crystal & symmetry & system & functional & result & measured \\
\hline
SrNi & P6$_3$/mmc & - & r²SCAN & magnetic moment 0.0 μ_B/atom & - \\
ScOs3B2 & P6/mmm & - & r²SCAN & theoretical bandgap 0.0 eV & - \\
KNaAg2(CO3)2 & Cm & - & PBEsol & ΔE$_f$ -1.3 eV per atom & - \\
CdF2 & P42/mnm & - & r²SCAN & mean atomic volume 15 Å^3/atom & CdF2 (Fm-3m): volume 13.03 Å³/atom (diffraction) \\
LuBiSe3 & C2/m & - & r2SCAN+rVV10 & ΔE$_f$ -1.2 eV per atom & - \\
NiMn$_2$Cr$_2$O$_8$ & P$\bar{1}$ & - & r²SCAN & mean atomic volume 10 Å^3/atom & - \\
Cs$_4$KBr$_5$ & P4/mmm & - & r2SCAN+rVV10 & magnetic moment 0.0 μ_B/atom & - \\
CsSiON & Pca2$_1$ & - & r²SCAN & ΔE$_f$ -1.8 eV per atom & - \\
Mg2NbNi3Sb3 & Imm2 & - & r²SCAN & density 6.98 g/cm^3; energy above the lowest-energy combination of other phases -96 meV per atom; E$_{coh}$ 3.99 eV per atom & - \\
YZn9 & P6/mmm & no spin & r²SCAN & mean atomic volume 16 Å^3/atom & - \\
Dy$_2$TeS$_2$ & P$\bar{3}$m1 & - & r²SCAN & mean atomic volume 26 Å^3/atom & - \\
manganese(IV) oxyhydroxide & C2/m & - & r2SCAN+U & theoretical bandgap 2.5 eV & - \\
NbCrB4 & P6/mmm & - & r²SCAN & ΔE$_f$ -0.6 eV per atom & - \\
Na$_2$ZrSiO$_5$ & P4/nmm & - & r²SCAN & mean atomic volume 13 Å^3/atom & Na2ZrSiO5 (P21/c): volume 12.52 Å³/atom (diffraction) \\
NiMn$_8$Cl$_{18}$ & P$\bar{3}$m1 & - & r2SCAN+U & magnetic moment 1.4 μ_B/atom & - \\
UHg$_2$Zn$_2$ & I4/mmm & - & PBE & magnetic moment 0.0 μ_B/atom & - \\